formula & symmetry & case & functional & remark & result & experimental value \\
\hline
FeB-type hafnium monosilicide & - & (100) surface plane, film thickness 10.2 Å & DFT (LDA) & - & D(E) averaged from about 0.2 eV below to about 0.2 eV above E_F 0.492 states/eV per atom & - \\
theta-tantalum mononitride & #187 & (11-20) surface plane, film thickness 4.4 Å & PET-OMAD-S (machine-learned potential) & - & E_surf 3.06 J m-2 & - \\
ordered Cd0.75Zn0.25Se & #156 & (11-20) surface plane, film thickness 6.3 Å & DFT (LDA) & - & ionization potential (IP) 5.96 eV & - \\
wurtzite cadmium(II) sulfide & - & (11-20) surface plane, film thickness 8.3 Å & LAK & - & electron affinity (EA) 4.03 eV & CdS (P63mc): electron affinity = 4.5 eV (approximate value) \\
CHf2N & #166 & C_N^{0} defect, 28-atom supercell & DFT-PBE & - & D(E) averaged from about 0.4 eV below to about 0.4 eV above E_F 0.212 states/eV per atom & - \\
AuCu3-type Sn3Y & - & - & DFT-PBEsol & - & formation energy per atom -0.52 eV per atom & formation enthalpy = -209.2 kJ/mol, or -0.5421 eV/atom (calorimetry) \\
PtSi2Ta & #31 & (100) surface plane, film thickness 7.0 Å & DFT-PBEsol & doubtful: the gap is so narrow that the bands may be crossed or inverted & calculated energy gap 0.03 eV & - \\
BaCa2As2 & Cmc21 & - & SevenNet-l3i5 (machine-learned potential) & - & formation energy per atom -1.16 eV per atom & - \\